Simulation summary

1. rhombohedral Bi₃InS₆ (space group R3m, rhombohedral), (112̄0) face: DFT (r2SCAN) surface energy 0.4 J/m²
2. tetragonal Ba₂Zr₆BCl₁₇ (space group I4/m, tetragonal): hybrid DFT (HSE06) computed band gap 1.7 eV
3. tetragonal V₂FeB₂ (space group P4/mbm, tetragonal), dilute Li impurity: DFT (r2SCAN) heat of solution of Li 1.43 eV, heat of solution of Li at saturation 1.43 eV, change of volume by one atom of Li 0.0 Å³
4. CaGeN2 (space group I-42d): r2SCAN with spin-orbit coupling band gap with spin-orbit coupling in r2SCAN 3.37 eV
5. orthorhombic Ag₅SbS₄ (space group Cmc2₁, orthorhombic): r2SCANh computed band gap 1.6 eV; vs lab value: band gap = 1.6 eV (stephanite)
6. tetragonal thorium oxyselenide (space group P4/nmm, tetragonal): DD-r2SCANH with spin-orbit coupling computed band gap 1.7 eV; vs lab value: band gap = 1.65 eV (single crystal, single-crystal optical absorption)
7. tetragonal ReAlGe (space group I4mm, tetragonal): r2SCANh computed band gap 0.7 eV
8. orthorhombic MgHg₂Se₂S (space group Cmc2₁, orthorhombic): r2SCAN+rVV10 formation energy -0.7 eV per atom
9. orthorhombic NaSc₄S₅ (space group Immm, orthorhombic): DFT (r2SCAN) formation energy -2.1 eV per atom
10. triclinic TlTeS (space group P1, triclinic): HSE06 with spin-orbit coupling where it matters, averaged at 300 K, over all directions mean hole mass in HSE06 0.34 mₑ
11. hexagonal RbMgF3 (space group P63/mmc): a hybrid's calculation of manganese's light (HSE06 ΔSCF on r2SCAN+U's structure, scaled to measurement) energy of Mn²⁺'s emission 2.207 eV
12. orthorhombic Na₄AgCl₅ (space group Immm, orthorhombic): an optimally tuned hybrid (PBE-based) tuned share of exact exchange at short range 40.1 %, spread of the Wannier function that it's tuned on 0.76 Å²